How well do first-principles methods describe PtH14C10O4 (P-1)?

Volume
- calculated, HSE06+D3(BJ): 9.322 Å³/atom
- calculated, rVV10: 9.159 Å³/atom
- calculated, r²SCAN+rVV10: 8.998 Å³/atom
- calculated, r²SCAN+rVV10+SOC: 9.002 Å³/atom
- calculated, PET-OMAD-S+D3(BJ) (machine-learned potential): 8.816 Å³/atom
- calculated, HSE06+D3: 9.349 Å³/atom
- calculated, PET-OMat-S+D3(BJ) (machine-learned potential): 9.279 Å³/atom
- calculated, r²SCAN+D3(BJ)-ATM+SOC: 9.238 Å³/atom
- calculated, r²SCAN+D3(BJ): 9.115 Å³/atom
- measured: 9.54 Å³/atom (200 K, diffraction)

Formation energy
- calculated, r²SCAN+rVV10: -0.319 eV/atom
- measured: -686.9 kJ/mol, or -0.2455 eV/atom (formation enthalpy, 298.15 K, solution reaction calorimetry)